Simulation summary

We ran PBEsol on Al6CuPt3Co2 (Pmm2, no. 25) and found that its E_f is -0.72 eV atom⁻¹.
When the (100) face of β-Ga2O3 (12.1 Å slab) is calculated with HSE06@PBE, the computed bandgap is 3.65 eV. As measured, bulk Ga2O3 (β, C2/m) has an optical gap of 4.7 eV (single crystal, (100) face, UV transmission).
We ran PBE on SnHfSrBaO6 (I-4, no. 82) (remark: doubtful) and found that its harmonic average of the effective mass of holes over crystal directions is 1.937 m_0.
When the (111) face of L12-ordered PtFe3 (8.5 Å slab) is calculated with PBEsol, the density of states within about 0.2 eV of the Fermi energy is 1.228 states/eV per atom, the spin polarisation of the electronic states near the Fermi level is -57.87 % and the highest spin magnetic moment among all atomic sites is 2.785 μB.
We ran PBE on a substitutional antimony impurity at the cadmium site (Sb_Cd) (site 4 of 5) in ordered CdS0.2Te0.8 (Cm, no. 8) (1 in every 15 substituted) (remark: doubtful: the moment doesn't fit the electron count, so bands are partly filled on this k-mesh) and found that its total spin magnetic moment of the cell is 0.779 μB and its highest spin magnetic moment among all atomic sites is 0.177 μB.
When Au substituting for Cu in Cu (Fm-3m) (1 in 27) is calculated with PET-OMat-S (machine-learned potential), the energy of substitution is -0.03 eV.
We ran PBEsol on a substitutional silicon impurity at the antimony site (Si_Sb) in ordered In0.5Al0.5As0.75Sb0.25 (R3m, no. 160) (1 in every 4 substituted) (remark: doubtful: the moment doesn't fit the electron count, so bands are partly filled on this k-mesh) and found that its total spin magnetic moment of the cell is 0.558 μB and its highest spin magnetic moment among all atomic sites is 0.051 μB.
We ran r2SCAN on a substitutional silicon impurity at the aluminum site (Si_Al) (10-fold site) in Al9AuCoCa (P-6m2, no. 187) (1 in every 18 substituted) (remark: doubtful: it includes the strain energy of another functional's geometry) and found that its energy of substitution is 0.82 eV.
When a neutral missing aluminum atom (v_Al) (next to 8 Al and 4 Ti) in Al9Nb3Ti4 (P4/mmm, no. 123) (32-atom host supercell, chemical potentials taken from the elemental phases) is calculated with PBEsol, the formation enthalpy is 1.38 eV.
We ran vdW-DF-C09 on a neutral germanium-on-selenium antisite defect (Ge_Se) (site 2 of 3) in CuLa3GeSe7 (P63, no. 173) (24-atom host supercell, chemical potentials taken from the elemental phases) (remark: doubtful: it includes the strain energy of another functional's geometry) and found that its formation enthalpy is 3.77 eV.
When the (10-10) face of Co2Pd (P-3m1, no. 164) (11.4 Å slab) is calculated with PBE, the E_surf is 1.85 J/m².
When the (010) surface of Ta6CN5 (Amm2) (13.7 Å film) is calculated with r2SCAN, the E_surf is 3.46 J/m².
When the (11-20) face of SnAgAu2 (P-6m2, no. 187) (4.2 Å slab) is calculated with PBEsol, the E_surf is 0.77 J/m².
When a 2D form of ZnSn3O4 (Pmm2, no. 25) (1 layer thick) is calculated with LDA (remark: doubtful: it relaxed to a cell whose proportions differ from the given one's by over 8%), the energy of cleavage is 0.43 J/m².
When ordered Ga0.75Al0.25As0.25P0.5Sb0.25 (Pmm2, no. 25) is calculated with PBEsol, the P–neighbour distance averaged over the 4 closest atoms is 2.398 Å.
When MoNbTi2N4 (P-3m1, no. 164) is calculated with r2SCAN, the unit-cell edge length a is 2.888 Å and the lattice parameter c is 11.18 Å.
We ran vdW-DF2 on In2Si2O7 (C2/m) and found that its mean atomic volume is 13.0 Å³/atom. When it is measured, the volume is 11.89 Å³/atom (300 K, diffraction).
When a substitutional oxygen impurity at the nitrogen site (O_N) (site 1 of 3) in Nb2Hf2CN3 (Pm, no. 6) (16.7% O-doped, biaxial ε∥ = -0.75% in (001) (parent hex. {0001})) is calculated with r2SCAN, the density of states within about 0.4 eV of the Fermi energy is 0.246 states/eV per atom.
We ran PBEsol on N substituting for O in Li2MnO2 (P-3m1) (16.7% N) and found that its total spin magnetic moment of the cell is 14 μB.
When the (111) surface of L12 Cu3Au (Pm-3m) (6.4 Å film) is calculated with PBEsol (remark: doubtful: the k-mesh, or the interpolation on it, may be too coarse), the work function φ is 5.05 eV.
We ran PBE on ZrCS (C2/m, no. 12) and found that its mean atomic volume is 15.3 Å³/atom.
We ran LDA on NbTaTiC3 (I4mm, no. 107) (remark: doubtful: it includes the strain energy of another functional's geometry) and found that its E_f is -0.82 eV atom⁻¹.
When the (11-20) face of Al3As2Sb (P3m1, no. 156) (6.2 Å slab) is calculated with vdW-DF2, the CBM depth below vacuum is 4.85 eV.
We ran HSEsol on the (0001) surface of SrCd2As2 (P-3m1) (7.3 Å film) and found that its computed bandgap is 1.03 eV.
When AlIn6 (C2/m, no. 12) is calculated with PBE, the minimum distance between any two atoms is 3.083 Å.
We ran PET-OMat-S (machine-learned potential) on the (010) face of ordered MnP0.5As0.5 (Pmc21, no. 26) (11.8 Å slab) and found that its E_surf is 1.76 J/m².
We ran PBEsol on the (100) face of ordered Ge0.5Si0.5O2 (Cmmm, no. 65) (9.1 Å slab) and found that its E_surf is 1.39 J/m².
When P2TaNbO8 (Immm) is calculated with MACE-MPA-0+D3(BJ) (machine-learned potential), the mean atomic volume is 10.0 Å³/atom.
When the (110) face of Hf2CN (P4/mmm, no. 123) (9.2 Å slab) is calculated with PBE, the E_surf is 1.52 J/m².
We ran rev-vdW-DF2 on a sheet of WMo2S3Se3 (Cm) (1 layer) (remark: doubtful) and found that its E_vac − E_VBM is 5.52 eV.
We ran optB88-vdW on the (100) surface of SrZrO3 (Pnma) (8.7 Å film) and found that its E_vac − E_VBM is 5.87 eV.
We ran SevenNet-0+D3(BJ) (machine-learned potential) on BiTeCl (P63mc) and found that its mean atomic volume is 32.5 Å³/atom.